Simulation summary

Within PBE0, Hg<sub>2</sub>S<sub>5</sub>Zn<sub>3</sub> (#160) is found to have a bulk modulus of 67 GPa. BeMg<sub>2</sub>P<sub>2</sub> (#156) was studied in WC (remark: doubtful: the result may owe much to the strain of another method's geometry), where its mean electron effective mass equals 0.53 electron masses. Al<sub>3</sub>Co<sub>4</sub>W (#139) was studied in WC, where its calculated band gap equals 0.00 eV. Within PBEsol, CdNi<sub>4</sub>Sb (#12) is found to have a lowest optical phonon at the zone centre (negative if imaginary) of -63.97 cm⁻¹. Cs3TeO4H (P-43m) was studied in PBEsol, where its hole mass (harmonic mean over directions) equals 0.669 m_e, its shear modulus (Hill average) equals 9.54 GPa, its Young's modulus (Hill average) equals 24.58 GPa, its elastic constant C11 equals 30.14 GPa and its elastic constant C12 equals 13.95 GPa. Hg<sub>2</sub>Mg<sub>3</sub>S<sub>6</sub>Zn (#8) was studied in PBEsol, where its bulk modulus equals 61 GPa. Within TM, Be<sub>2</sub>OTe (#65) is found to have a median energy of the optical transitions of 5.620 eV. scandium tantalate (#109) was studied in PBEsol, where its lowest optical phonon at the zone centre (negative if imaginary) equals 91.53 cm⁻¹, its mean electronic relative permittivity equals 5.270, its mean lattice thermal conductivity at 300 K equals 9.006 W/(m K), its lattice thermal conductivity across the c axis at 300 K equals 8.417 W/(m K), its lattice thermal conductivity along the c axis at 300 K equals 10.18 W/(m K) and its mean lattice thermal conductivity at 300 K with a single isotope of each element equals 9.008 W/(m K). Within SevenNet-0 (machine-learned potential), GaMg<sub>3</sub>N<sub>3</sub> (#123) is found to have a shear modulus (Hill average) of 47.60 GPa, a Young's modulus (Hill average) of 125.6 GPa, an elastic constant C11 of 246.2 GPa, an elastic constant C12 of 76.78 GPa, an elastic constant C13 of 48.20 GPa and an elastic constant C33 of 213.9 GPa. Within MN12-SX, Na<sub>2</sub>PtSe<sub>2</sub> (#36) (-1.2% [010] uniaxial strain) is found to have a calculated smallest direct gap of 2.514 eV. AgGaI4 (I-4) (at 3 GPa) was studied in HSE06, where its calculated band gap equals 3.01 eV. Within PET-OMat-S (machine-learned potential), AgIrSc<sub>2</sub> (#225) is found to have a formation energy of -0.67 eV per atom. Within HSE06, BeCdTe<sub>3</sub>Zn (#9) is found to have a mean electron effective mass of 0.14 electron masses. Within GFN1-xTB (tight binding), CSi<sub>3</sub> (#156) is found to have a density of states within about 0.4 eV of the Fermi level of 0.222 states/eV per atom. Within PET-OMat-S (machine-learned potential), AgCuCdGeSe4 (I-4) is found to have a shear modulus (Hill average) of 18.16 GPa, a Young's modulus (Hill average) of 48.72 GPa, an elastic constant C11 of 67.18 GPa, an elastic constant C12 of 45.37 GPa, an elastic constant C13 of 43.11 GPa and an elastic constant C33 of 63.54 GPa. Within r2SCAN, F<sub>6</sub>InMoZn (#149) is found to have a formation energy of -2.38 eV per atom. Within rVV10+SOC, As<sub>2</sub>CsLi<sub>4</sub>Rb (#25) is found to have a bulk modulus of 20 GPa. Within BEEF-vdW, Ca<sub>3</sub>Cu<sub>2</sub>Mg (#123) is found to have a bulk modulus of 29 GPa. dititanium carbide (#136) was studied in SCAN, where its density of states within about 0.2 eV of the Fermi level equals 0.616 states/eV per atom. Within MS-B86bl, Mg4Au3Ga (P4/mmm) is found to have a density of states within about 0.2 eV of the Fermi level of 0.287 states/eV per atom. BeS<sub>5</sub>Zn<sub>4</sub> (#119) (at the lattice parameters of BeZn<sub>4</sub>Se<sub>5</sub>) was studied in PBEsol, where its calculated band gap equals 1.81 eV. Within WC, AgCdPtZn (#99) (remark: doubtful) is found to have a mean Fermi velocity of 8.273 10⁵ m/s. beta-gallium(III) oxide (+2.4% (100) biaxial strain) was studied in r2SCAN, where its lattice constant a equals 11.96 Å, its lattice constant b equals 3.112 Å, its lattice constant c equals 5.948 Å, its density equals 5.817 g/cm³, its mean distance to the nearest neighbour equals 1.868 Å and its shortest distance from O to its first shell of neighbours equals 1.847 Å. Measurements on Ga2O3 (monoclinic beta, C2/m) find a = 12.21, b = 3.04, c = 5.8 Å (on the paper's own axes). Measurements on unstrained Ga2O3 (beta, C2/m) find a density of 5.88 g/cm³. Al<sub>2</sub>Cd<sub>3</sub>GaSb<sub>3</sub>Te<sub>3</sub> (#8) was studied in HSE06, where its calculated band gap equals 1.32 eV. CsH<sub>4</sub>K<sub>3</sub> (#139) was studied in PBEsol, where its static dielectric constant equals 12.1. O<sub>2</sub>Ti<sub>3</sub>VZr<sub>2</sub> (#44) was studied in PET-OMat-S (machine-learned potential), where its shear modulus (Hill average) equals 52.20 GPa, its Young's modulus (Hill average) equals 138.4 GPa, its highest zone-centre vibration of the computed cell equals 480.8 cm⁻¹, its energy of mixing from ZrTi2O and ZrV2O in the Cmmm structure equals -8.893 meV/atom, its Poisson's ratio (Hill average) equals 0.326 and its longitudinal speed of sound in a polycrystal equals 5.968 km/s. Within HSE06, CoPtF6 (R-3) (+1.6% biaxial strain in the (10-10) plane, other dimensions held) (remark: doubtful: two programs disagree under PBEsol) is found to have a calculated band gap of 3.67 eV. Within r²SCAN+D3(BJ), Bi3GaSe6 (R3m) is found to have a mean electron effective mass of 0.26 electron masses. In<sub>3</sub>Ni<sub>2</sub> (#71) was studied in PET-OMat-S (machine-learned potential), where its volume equals 18.6 Å³ per atom. In experiments on In3Ni2 (P-3m1), the volume is 17.65 Å³/atom (diffraction). Within r2SCAN, In<sub>3</sub>Li (#221) is found to have a Drude plasma energy (mean over directions) of 8.880 eV and a resistivity times mean free path, ρλ (mean over directions) of 8.898 10⁻¹⁶ Ω m². BaYZn2Ge2 (P-3m1) was studied in M06-SX, where its calculated band gap equals 0.00 eV. Within r2SCAN, Ti4AlGeN2 (P-6m2) is found to have a resistivity at 300 K of 22.3 μΩ cm.